Calculated properties

WC predicts that calcium disulfide (Cmcm) has a formation enthalpy of -1.3 eV atom⁻¹.

r²SCAN predicts that CaInScSe$_{3}$ (Cmcm) has a mean high-frequency relative permittivity of 7.872 and a polarization-averaged long-wavelength refractive index of 2.806.

r2SCAN+rVV10 gives PdGeS4 (P2/m) a volume of 20 Å3/atom.

r²SCAN predicts that CaLiTeI (R3m) has a formation enthalpy of -1.5 eV atom⁻¹.

HSE gives ZrHfFe$_{2}$Mn$_{2}$Si$_{4}$ (C222) (shear strain of +5.4% between the [010] and [001] directions) a calculated E$_{gap}$ of 0.0 eV.

HSE predicts that PtTa$_{5}$ (C2/m) (remark: without LO-TO splitting) has a top zone-centre optical mode of 191 cm-1.

PET-OMat-S (machine-learned potential) predicts that Mo$_{2}$Si$_{3}$C$_{5}$ (R3m) (under biaxial strain of +1% in the (0001) plane) has a lowest optical phonon frequency at Γ (imaginary shown as negative) of 49.81 cm-1.

HSE predicts that SSeTe2Zn4 (P3m1, #156) has a calculated E$_{gap}$ of 1.5 eV.

GAM gives gallium monoxide (Immm) a calculated E$_{gap}$ of 1.3 eV.

r²SCAN predicts that cubic perovskite cesium magnesium trichloride (Pm-3m) has a polycrystalline shear modulus in the Voigt-Reuss-Hill approximation of 22.89 GPa, a Hill Young's modulus E$_{H}$ of 56.81 GPa, an elastic tensor component C$_{11}$ of 63.32 GPa, an elastic tensor component C$_{12}$ of 23.18 GPa and an elastic tensor component C$_{44}$ of 24.99 GPa.

HSE06+D3(BJ) predicts that InGeAsS (P3m1) has a volume of 24 Å3/atom.

vdW-DF2 gives TaHfCS (P-6m2) a formation enthalpy of -1.0 eV atom⁻¹.

r²SCAN gives SrPbTeO6 (P312) a lowest optical phonon frequency at Γ (imaginary shown as negative) of 88.39 cm-1, a mean high-frequency relative permittivity of 3.627, a polarization-averaged long-wavelength refractive index of 1.905 and a birefringence (n$_{e}$ − n$_{o}$) of -0.266.

GGA-PBEsol gives VNbP (P-62m) a volume of 14 Å3/atom.

SevenNet-l3i5 (machine-learned potential) predicts that Ga$_{2}$Ti$_{4}$VTa (I4/mmm) (under biaxial strain of +2% in the (001) plane) (remark: doubtful: it relaxed to a cell whose proportions differ from the given one's by over 8%) has an energy difference ΔE with respect to the unstrained lattice of 1.679 meV/atom and an average of the two in-plane principal stresses (tension taken as positive) of 0.905 GPa.

GGA-PBEsol predicts that tricalcium tungstate (P2$_{1}$/c) (under biaxial strain of -1.2% in the (100) plane) has an energy difference ΔE with respect to the unstrained lattice of 2.782 meV/atom and an average of the two in-plane principal stresses (tension taken as positive) of -2.963 GPa.

r2SCAN+SOC gives CoTa$_{2}$ (I4/mcm) (-3% biaxial strain in (001), no Poisson relaxation) an electronic density of states near the Fermi level (within about 0.2 eV) of 0.750 states/eV per atom, an energy difference ΔE with respect to the unstrained lattice of 52.25 meV/atom and an average of the two in-plane principal stresses (tension taken as positive) of -19.49 GPa.

r²SCAN predicts that BaSr2Tl3S3Cl3 (Cm) has a lowest optical phonon frequency at Γ (imaginary shown as negative) of 42.30 cm-1, a mean high-frequency relative permittivity of 4.146 and a polarization-averaged long-wavelength refractive index of 2.036.

As measured, PtTe (R-3m) has a highest zone-centre phonon of 185.1 cm⁻¹ (film, Raman). rVV10 predicts that PtTe (R-3m) (remark: without LO-TO splitting) has a top zone-centre optical mode of 161 cm-1.

r2SCAN+SOC gives Ca2Au3 (P-3m1) (on the lattice of Ca2Cu3) a calculated E$_{gap}$ of 0.0 eV.

GGA-PBEsol gives CaEu5Zn4Ga2 (I4/mmm) a magnetization M of 2.9 μB per atom.

MACE-MPA-0 (machine-learned potential) predicts that Sc$_{2}$Si$_{2}$Se$_{7}$ (C2/m) has a lowest optical phonon frequency at Γ (imaginary shown as negative) of -94.50 cm-1.

SevenNet-l3i5 (machine-learned potential) predicts that Cd$_{5}$S$_{3}$Se$_{2}$ (I-4m2) has a volume of 28 Å3/atom.

Measurements on BeTe (F-43m) find a highest zone-centre phonon of 461 cm⁻¹ (film, Raman scattering). GGA-PBEsol gives wurtzite BeTe (P63mc) (remark: without LO-TO splitting) a top zone-centre optical mode of 510 cm-1.

GGA-PBEsol predicts that Cd$_{2}$Rb$_{2}$F$_{4}$BrCl (I4mm) (1 GPa) has a static dielectric constant of 5.

PET-OMAD-S (machine-learned potential) predicts that AlIn5N6 (R3) has a formation enthalpy of -0.2 eV atom⁻¹.

optB88-vdW gives BaSr2ZrAl2O9 (P-3m1) a formation enthalpy of -3.3 eV atom⁻¹.

PET-MAD-S 1.6 (machine-learned potential) gives GaIr$_{2}$TiLa (I-4m2) an incompressibility of 127 GPa.

GGA-PBEsol gives InSnRbBr$_{6}$ (P312) a mean high-frequency relative permittivity of 3.566 and a polarization-averaged long-wavelength refractive index of 1.888.

HSEsol gives AlZnSc$_{2}$ (P4/mmm) (under biaxial strain of +2% in the (110) plane) an electronic density of states near the Fermi level (within about 0.2 eV) of 0.419 states/eV per atom, a ⟨v$_{F}$⟩ of 4.634 10⁵ m/s, an energy difference ΔE with respect to the unstrained lattice of 9.195 meV/atom and an average of the two in-plane principal stresses (tension taken as positive) of 3.739 GPa.

r2SCAN+D3(BJ) gives beta-arsenic(III) telluride (R-3m) (under biaxial strain of -1.6% in the (0001) plane) a lowest optical phonon frequency at Γ (imaginary shown as negative) of 44.86 cm-1.

r²SCAN gives Ga$_{5}$IrLa (P4/mmm) (keeping the LaCoGa$_{5}$ lattice) an electronic density of states near the Fermi level (within about 0.2 eV) of 0.276 states/eV per atom.